Simulation summary

r²SCAN run on tetragonal BaO2 [I4/mmm] finished: shear modulus μ = 40 GPa, E-modulus = 102 GPa
r2SCAN+rVV10 run on ordered Rb1.5Na0.5O [Ibam, #72] finished: shear modulus μ = 11 GPa, E-modulus = 29 GPa
PBE run on orthorhombic perovskite terbium cobaltite finished: shear modulus μ = 91.3 GPa, E-modulus = 237 GPa
PBE run on ordered MgIn2.5Ga0.5 [P4/mmm, #123] finished: shear modulus μ = 8 GPa, E-modulus = 23 GPa
PBE run on Mn2Os [Fd-3m, #227] finished: shear modulus μ = 144 GPa, E-modulus = 374 GPa
r²SCAN run on GaNiO5P [C2/c, #15] finished: shear modulus μ = 88 GPa, E-modulus = 226 GPa
r²SCAN run on B4Nb3 [Immm, #71] finished: shear modulus μ = 213.8 GPa, E-modulus = 513 GPa
r²SCAN run on OSb2Sc4 [I4/mmm, #139] finished: shear modulus μ = 43 GPa, E-modulus = 112 GPa
r2SCAN+rVV10 run on CuGaSnSe4 [I-4] finished: shear modulus μ = 24 GPa, E-modulus = 61 GPa
r²SCAN run on LiO3Pu [P6_3/mmc, #194] finished: shear modulus μ = 46.9 GPa, E-modulus = 129 GPa
r²SCAN run on BHLi4N2 [Immm, #71], NSP calculation finished: shear modulus μ = 46 GPa, E-modulus = 111 GPa
r²SCAN run on Li2Si2O5 (lithium disilicate) [Ccc2, #37] finished: shear modulus μ = 53 GPa, E-modulus = 130 GPa; vs observed: Young's modulus = 122 GPa (polycrystal, 295 K, ultrasonic resonance); Li2Si2O5 (amorphous): shear modulus = 30 GPa